RhZrMg2 [F-43m, No. 216]; HSE06; electronic DOS in a window of about ±0.4 eV centered on the Fermi energy 0.752 states/eV per atom
C14 Laves phase Cu3Mg2Si; PBEsol+D3(BJ); electronic DOS in a window of about ±0.4 eV centered on the Fermi energy 0.230 states/eV per atom
L21 AlPd2Ti, Hf at the Ti position (HfTi), 1 in 8; r2SCAN+D3(BJ)-ATM+SOC; electronic DOS in a window of about ±0.4 eV centered on the Fermi energy 0.668 states/eV per atom
fcc nickel; HSE06 (remark: doubtful: the cells may be in different spin or electronic states, so their differences needn't come from the stated change); electronic DOS in a window of about ±0.4 eV centered on the Fermi energy 0.661 states/eV per atom; degree of spin polarisation around EF -77.05 %; largest on-site spin moment 0.961 μ_B; vs experiment: ordered moment 0.62 μB (for Ni, neutron scattering)
Ag2PdY3 [P-3m1, No. 164]; PBEsol; electronic DOS in a window of about ±0.4 eV centered on the Fermi energy 0.721 states/eV per atom
Al6Ti12C5N [P-31m, No. 162]; rMS-RPBEl; electronic DOS in a window of about ±0.4 eV centered on the Fermi energy 0.391 states/eV per atom; formation energy referenced to the P63/mmc phases of Ti2AlN and Ti2AlC -5.624 meV/atom
In3RuBa [Pm-3m, No. 221]; HSE06; electronic DOS in a window of about ±0.4 eV centered on the Fermi energy 0.463 states/eV per atom
Rh4CuAl3 [R-3m]; r2SCAN; electronic DOS in a window of about ±0.4 eV centered on the Fermi energy 0.355 states/eV per atom
Ni6Zn2Ge [P-62m], neutral O interstitial, 27-atom cell; HSE06; electronic DOS in a window of about ±0.4 eV centered on the Fermi energy 0.422 states/eV per atom
CuSr [Pnma, No. 62], neutral Sr vacancy (VSr) (site 2 of 2), 32-atom cell; LDA; electronic DOS in a window of about ±0.4 eV centered on the Fermi energy 0.543 states/eV per atom
Au14CuGe [Amm2], neutral Au vacancy (site 4 of 7), 32-atom cell; MS-B86bl; electronic DOS in a window of about ±0.4 eV centered on the Fermi energy 0.331 states/eV per atom
GaNiFe2 [F-43m, No. 216], neutral Fe-on-Ga antisite (FeGa), 32-atom cell; PBEsol; electronic DOS in a window of about ±0.4 eV centered on the Fermi energy 0.726 states/eV per atom; degree of spin polarisation around EF -29.81 %; total spin magnetic moment of the cell 42.14 μ_B; largest on-site spin moment 2.750 μ_B